{"compound": "Mg2CdSe3", "space_group": "Cc, no. 9", "method": "DFT-HSE06", "calculated band gap [eV]": 2.82}
{"compound": "ZnMoO4 (zinc molybdate)", "space_group": "P2/c, no. 13", "experiment": "band gap 3.17 eV (powder, diffuse reflectance)", "method": "DFT-HSE06", "calculated band gap [eV]": 3.74}
{"compound": "Y2S2Se", "space_group": "Immm, no. 71", "system": "(100) facet, 12.0 Å thick layer", "method": "DFT-HSE06", "calculated band gap [eV]": 2.31}
{"compound": "ordered Mg0.4Cd0.6S0.6Te0.4", "space_group": "R3m, no. 160", "method": "DFT-HSE06", "calculated band gap [eV]": 1.02}
{"compound": "HfSn3S4Se4", "space_group": "Cm, no. 8", "system": "nanosheet, 2 layers thick", "method": "HSEsol+SOC", "calculated band gap [eV]": 1.01}
{"compound": "Ag5F6", "space_group": "C2/m, no. 12", "system": "(010) facet, 9.7 Å thick layer", "method": "DFT-HSE06", "calculated band gap [eV]": 0.00}
{"compound": "Ca8BiSbTe4Br2", "space_group": "C222, no. 21", "method": "sX-LDA", "calculated band gap [eV]": 0.82}
{"compound": "MnFe2Ni", "space_group": "P3m1", "method": "HSE12s", "calculated band gap [eV]": 0.00}
{"compound": "MnBeTe2", "space_group": "Cm", "method": "LC-ωPBE", "remark": "not the ground state", "calculated band gap [eV]": 5.99}
{"compound": "ordered Mg0.25Cd0.25Zn0.5Te", "space_group": "Cm, no. 8", "method": "DFT-HSE06", "calculated band gap [eV]": 1.81}
{"compound": "ordered Fe3Al0.5Ga0.5", "space_group": "Amm2, no. 38", "method": "DFT-PBEsol", "calculated band gap [eV]": 0.00}
{"compound": "Mg3YZn3", "space_group": "P63/m, no. 176", "system": "(0001) facet, 9.1 Å thick layer", "method": "DFT-HSE06", "calculated band gap [eV]": 0.00}
{"compound": "ZnInAsSe", "space_group": "R3m, no. 160", "system": "(11-20) facet, 8.3 Å thick layer", "method": "DFT-r2SCAN", "calculated band gap [eV]": 1.66}
{"compound": "Ge2SnCl4F4", "space_group": "C2/m, no. 12", "method": "vdW-DF3-opt1", "calculated band gap [eV]": 2.14}
{"compound": "NbVMo2B4", "space_group": "Amm2, no. 38", "system": "(010) facet, 7.9 Å thick layer", "method": "HISS", "calculated band gap [eV]": 0.00}
{"compound": "VNiSi", "space_group": "Pnma, no. 62", "system": "(010) facet, 7.0 Å thick layer", "method": "BEEF-vdW", "calculated band gap [eV]": 0.00}